Simulation summary

Within PBE, Ba2O6PbZr (space group P4/mmm, tetragonal) (ordering with P4/mmm symmetry, 33% of pairs unlike) is found to have an average volume per atom of 15.8 Å³ per atom.
Au4In7Sb (space group Amm2, orthorhombic) (at 1 GPa) was studied in LAK, where its average volume per atom equals 25.5 Å³ per atom.
zinc-blende copper monobromide was studied in GFN1-xTB (tight binding), where its average volume per atom equals 24.5 Å³ per atom. In experiments on it, the volume is 23.03 Å³/atom (diffraction).
cubic perovskite strontium hafnium oxide (at 6 GPa) was studied in SevenNet-0+D3(BJ) (machine-learned potential), where its average volume per atom equals 13.5 Å³ per atom.
Within SevenNet-l3i5 (machine-learned potential), KNdTe2 (space group R-3m, rhombohedral) is found to have an average volume per atom of 38.2 Å³ per atom. When KNdTe2 (R-3m) is measured, the volume is 36.97 Å³/atom (diffraction).
O6Pb2SSe (space group Pm, monoclinic) was studied in PBE, where its average volume per atom equals 16.1 Å³ per atom.
Within PBEsol, ClFK2O4S2 (space group Pm, monoclinic) is found to have an average volume per atom of 20.2 Å³ per atom.
Br3GaLa3 (space group Pm-3m, cubic) was studied in PBE, where its average volume per atom equals 33.1 Å³ per atom. In experiments on it, the volume is 32.03 Å³/atom (diffraction).
Within PBEsol, caesium bismuth bromide (space group P-3m1, trigonal) (+4.5% uniaxial deformation along [1-100]) is found to have an average volume per atom of 38.8 Å³ per atom. In experiments on unstrained Cs3Bi2Br9 (P-3m1), the volume is 38.79 Å³/atom (diffraction).
Au7Rb4Sn2 (space group R-3m, rhombohedral) (-0.75% uniaxial deformation along [0001]) was studied in PET-OMat-S (machine-learned potential), where its average volume per atom equals 31.7 Å³ per atom. In the lab, unstrained Au7Rb4Sn2 (R-3m) shows a volume of 29.88 Å³/atom (diffraction).
α-mercury(II) sulfide (-0.75% (10-10) biaxial strain) was studied in PET-MAD-S 1.6+D3(BJ) (machine-learned potential), where its average volume per atom equals 23.8 Å³ per atom. As measured, unstrained HgS (P3221) has a volume of 23.55 Å³/atom (diffraction).
Within LDA, ordered Ga0.5Al0.5P0.5As0.5 (space group P3m1, trigonal) (-1% (0001) biaxial strain) is found to have an average volume per atom of 20.9 Å³ per atom.
TaNiAl2 (space group I4/mmm) was studied in PBE, where its average volume per atom equals 14.8 Å³ per atom.
MgHf2Ti (space group Pmm2) was studied in SevenNet-0 (machine-learned potential), where its average volume per atom equals 21.0 Å³ per atom.
C2VZr (space group P4/mmm, tetragonal) was studied in PW91, where its average volume per atom equals 11.1 Å³ per atom.
Within r2SCAN, BaHgPb (space group C2/m) (+3% biaxial strain in the (001) plane) is found to have an average volume per atom of 34.9 Å³ per atom.
Within PBEsol, Al2Mg3O8Sn (space group Cm, monoclinic) is found to have an average volume per atom of 10.7 Å³ per atom.
Within PBE, Cs2HgSe (space group Fm-3m, cubic) is found to have an average volume per atom of 42.1 Å³ per atom.
AlGaInP3 (space group Imm2, orthorhombic) (-1.5% (001) biaxial strain) was studied in MACE-MPA-0 (machine-learned potential), where its average volume per atom equals 22.4 Å³ per atom.
Within MACE-MPA-0 (machine-learned potential), La2MoO6Zn (space group R-3, rhombohedral) is found to have an average volume per atom of 13.1 Å³ per atom.
Within PET-MAD-S 1.6 (machine-learned potential), Au2Ge2Te5 (space group P-3m1, trigonal) (ordering with P-3m1 symmetry, 29% of pairs unlike) is found to have an average volume per atom of 25.7 Å³ per atom.
ordered KCl0.75Br0.25 (space group Pmmm, orthorhombic) was studied in PET-MAD-S 1.6 (machine-learned potential), where its average volume per atom equals 28.0 Å³ per atom.
Within CHGNet 0.3.0 (machine-learned potential), AsGa3O12P2 (space group C2, monoclinic) is found to have an average volume per atom of 14.1 Å³ per atom.
Within PBE, Ag3Fe3Ga2 (space group Pmmm, orthorhombic) is found to have an average volume per atom of 14.9 Å³ per atom.
BaI2LuP (space group P-6m2, hexagonal) (at 6 GPa) was studied in rVV10, where its average volume per atom equals 36.3 Å³ per atom.
Within MACE-MPA-0 (machine-learned potential), Al2InP3 (space group Pmm2, orthorhombic) (+1% uniaxial deformation along [010]) is found to have an average volume per atom of 22.6 Å³ per atom.
CoMnSb4 (space group P2/m, monoclinic) (+2% uniaxial deformation along [100]) was studied in PBEsol, where its average volume per atom equals 20.3 Å³ per atom.
Ag2AuMg (space group Fm-3m, cubic) was studied in PET-OMAD-S (machine-learned potential), where its average volume per atom equals 17.0 Å³ per atom.
bismuth oxyselenide (space group I4/mmm, tetragonal) (+3% uniaxial deformation along [001]) was studied in PBE+D3(BJ), where its average volume per atom equals 19.1 Å³ per atom. Experiment gives unstrained Bi2O2Se (I4/mmm) a volume of 18.49 Å³/atom (diffraction).
Within PET-MAD-S 1.6 (machine-learned potential), ordered Ta0.4Nb0.6N (space group R-3m, rhombohedral) (at 20 GPa) is found to have an average volume per atom of 10.1 Å³ per atom.
Cu4Ga4NiPd (space group P4mm, tetragonal) was studied in SevenNet-0 (machine-learned potential) (remark: doubtful: it relaxed to a cell whose proportions differ from the given one's by over 8%), where its average volume per atom equals 13.5 Å³ per atom.
Ga3N4Sb (space group Cm, monoclinic) was studied in MACE-MPA-0 (machine-learned potential), where its average volume per atom equals 13.4 Å³ per atom.